Simulation summary

## L21 SnMnRh₂(331) surface
r²SCAN results
surface formation energy: 1.71 J/m^2

## IrMn₁₁Se₁₂ (No. 12)
r²SCANh results
net magnetization: 0.17 μ_B/atom

## Li₁₂SiH₁₆ (No. 217)
r²SCAN results
net magnetization: 0.00 μ_B/atom

## BiMg₂KTe (No. 62), Hᵢ
r²SCAN, against HSE06's band edges results
remark: relaxed again to a volume 8% larger than its try's
depth of the donor charge transition level from the CBM: 0.91 eV
acceptor ionization energy: 0.35 eV
ionisation energy of the defect's deepest level with respect to the closer band edge: 0.35 eV
ΔE_form(H_i, q = +1) at the VBM: 1.15 eV

## Tc₃W₂(221) surface (No. 136)
r²SCAN results
surface formation energy: 3.32 J/m^2

## ZrTm₂N₃ (No. 164)
r²SCAN results
B0: 215 GPa

## Zr12PtC8Bi8 (R-3m)
r²SCAN results
V/N: 19.7 Å³/atom

## HfGeO4 (I41md)
G0W0 with spin-orbit coupling results
calculated Eg: 4.29 eV

## Be2(BO3)F (R-3c), (0001) surface
r²SCAN results
remark: may be polar
surface formation energy: 2.05 J/m^2

## Pd₃Ni₁₃B (No. 166)
r²SCAN results
density ρ: 9.57 g/cc
energy above the convex hull of competing phases: 90 meV/atom
E_coh: 4.63 eV per atom
total density of states (TDOS) at EF: 1.11 per eV per atom

## TaCuSe₂ (No. 58)
r²SCAN+rVV10 results
net magnetization: 0.00 μ_B/atom

## FeVO3 (R-3)
r²SCAN+U results
net magnetization: 0.60 μ_B/atom
experiment: FeVO3 (phase not stated): saturation moment per atom 0.03 μB (4.2 K, at 11 kG, weak net moment, vibrating coil magnetometer)

## AlIn₂Mg₄Ag₂LiS₁₀ (No. 5)
r²SCAN results
formation energy: -1.18 eV per atom

## ordered Ga₀.₂Al₀.₈N (No. 186)
r²SCAN+rVV10 results
modulus of rigidity: 128 GPa
elastic modulus: 319 GPa

## Al₄Ba₃Sb₂Si₄O₂₂ (No. 147)
r²SCAN results
net magnetization: 0.00 μ_B/atom

## Sn₃Ca₂Ba₂O₁₀ (No. 64)
HSE results
calculated Eg: 3.28 eV

## NbCrCoNiO₆ (No. 33)
HSE results
calculated smallest direct band-gap energy Eg,dir: 3.25 eV
calculated Eg^SOC: 3.22 eV

## CdAgBa₃S₃F₃ (No. 59)
G0W0 with spin-orbit coupling results
calculated Eg: 3.01 eV

## Sr4AcAsSe4 (I4/mmm), (110) surface
r²SCAN+rVV10 results
surface formation energy: 0.55 J/m^2

## Mg₂Li₂O₃ (No. 166)
r²SCAN results
self-trapping energy EST of a hole: 0.48 eV
self-trapped hole level depth: 1.54 eV

## Rb₂GeCl₄ (No. 18)
r²SCAN+rVV10 results
B0: 16 GPa

## TaBaF₆(112̄0) surface (No. 148), slab: large
the study of adsorption in HSE06 (starting from r²SCAN's structures) results
adsorption energy E_ads of H at the HSE06 level: -0.32 eV

## Al₆Fe (No. 63)
r²SCAN results
average energy of a set of vacancies: 0.54 eV

## AlNbSb (No. 129)
r²SCAN+rVV10 results
V/N: 19.5 Å³/atom

## AlGd₃S₆ (No. 36)
r²SCAN results
modulus of rigidity: 31 GPa
elastic modulus: 81 GPa

## Al₁₆Y₆Gd₆Si₃O₄₈ (No. 146)
r²SCAN results
calculated Eg: 4.17 eV

## NbVO5 (Pnma)
r²SCAN results
formation energy: -2.61 eV per atom

## Al2SiB2 (P63cm)
r²SCAN results
B0: 137 GPa

## ordered Hf₀.₅Zr₁.₅Pd (No. 42)
r²SCAN results
B0: 133 GPa

## MgC₂O₄ (No. 14)
r²SCAN results
V/N: 10.1 Å³/atom

## BeSe (No. 160), Li_{Be}
r²SCAN, against HSE06's band edges results
EA − EV of the dopant: 0.52 eV
ionisation energy of the defect's deepest level with respect to the closer band edge: 0.52 eV

## AlMgBaLiGeN₄ (No. 82)
an estimate of Ce³⁺'s light (PBEsol ΔSCF and a learned potential's force constants, scaled to measurement) results
estimated Eem (Ce³⁺, 5d→4f): 2.07 eV